{"formula": "zinc-blende CdS", "sg": "F-43m", "case": "+1.5% biaxial strain in the (111) plane", "xc": "DFT (PBE)", "remark": "doubtful", "static dielectric constant": 10.8, "expt.": "unstrained CdS (P63mc): static permittivity = 9.3"}
{"formula": "orthorhombic GeO6Si2", "sg": "C222", "case": "+3.6% biaxial strain in the (100) plane, other dimensions held", "xc": "r2SCAN meta-GGA", "mean distance to the nearest neighbour [Å]": 1.647, "shortest distance from O to its first shell of neighbours [Å]": 1.630, "longest distance from O to its first shell of neighbours [Å]": 1.754}
{"formula": "MgCr2S4", "sg": "Fd-3m", "xc": "HSE06 hybrid DFT", "computed band gap [eV]": 2.29}
{"formula": "monoclinic I2Mn", "sg": "C2/m", "case": "+1.2% uniaxial strain along [010]", "xc": "DFT-LDA", "computed band gap [eV]": 0.99, "expt.": "I2Mn (P-3m1): band gap = 4.4 eV (film, 1 layer, scanning tunnelling microscopy and spectroscopy)"}
{"formula": "Ge7C", "sg": "P3m1", "xc": "DFT (PBE)", "volume [Å³ per atom]": 21.1}
{"formula": "Sn2SeCTe5", "sg": "P3m1", "xc": "optB88-vdW", "computed band gap [eV]": 0.00}
{"formula": "trigonal ordered In0.5Ga0.5N", "sg": "P3m1", "case": "+1.5% uniaxial strain along [1-100]", "xc": "revPBE+D3(BJ)", "mean electron effective mass [electron masses]": 0.06}
{"formula": "NiSi2", "sg": "Fm-3m", "case": "-1% biaxial strain in the (001) plane", "xc": "GFN1-xTB (tight binding)", "energy relative to the unstrained cell [meV/atom]": -0.029, "mean in-plane stress, positive in tension [GPa]": 0.037}
{"formula": "rhombohedral Na4Ni3O8V", "sg": "R-3m", "xc": "PBE+U", "formation energy [eV per atom]": -1.68}
{"formula": "bcc Fe", "xc": "rSCAN", "density of states within about 0.2 eV of the Fermi level [states/eV per atom]": 0.633, "mean Fermi velocity [10⁵ m/s]": 5.067, "spin polarisation near the Fermi level [%]": -64.72, "largest spin moment on one atom [μB]": 2.796, "expt.": "ordered moment = 2.2 μB (bcc, for Fe, 0 K, neutron diffraction)"}
{"formula": "monoclinic GeN4SiSn", "sg": "Cm", "xc": "PET-OMat-S+D3(BJ) (machine-learned potential)", "volume [Å³ per atom]": 10.5}
{"formula": "monoclinic ordered Ge0.5Si0.5O2", "sg": "C2", "xc": "DFT (PBE)", "remark": "doubtful", "hole mass (harmonic mean over directions) [m_e]": 3.485}